Calculated properties

At the r²SCAN level, Cs5Nb12O32 [Cm, #8] shows a volume of 17 Å³ per atom.
At the r²SCAN level, Sr2GaMoO5N [Cc, #9] shows a volume of 17 Å³ per atom.
At the GGA-PBEsol level, Tc3As [C2/m] shows a volume of 14 Å³ per atom.
At the r²SCAN level, Hf3N4 (trihafnium tetranitride) [Pbam, #55] shows a volume of 12 Å³ per atom. Experiment gives Hf3N4 (I-43d) a volume of 10.75 Å³/atom (diffraction).
According to r²SCAN, MgMn2GaSiTe6 [P31c] has a volume of 28 Å³ per atom.
At the r²SCAN+rVV10 level, NaBi3O8 [Cmmm, #65] shows a volume of 14 Å³ per atom.
At the r²SCAN level, NiGa32As32 [R3m] shows a volume of 23 Å³ per atom.
At the r²SCAN level, Li6Ca3MgP2N8 [P1, #1] shows a volume of 11 Å³ per atom.
According to r²SCAN, MgRu3 [P-3m1] has a volume of 15 Å³ per atom.
At the r²SCAN level, CaWO4 (calcium tungsten oxide) [P2/c, #13] shows a volume of 13 Å³ per atom. As measured, CaWO4 (I41/a) has a volume of 13.04 Å³/atom (298 K, diffraction).
At the r²SCAN level, V4Mn5Co [C2/m, #12] shows a volume of 13 Å³ per atom.
At the r²SCAN level, CuSbSe [Pmn21, #31] shows a volume of 21 Å³ per atom.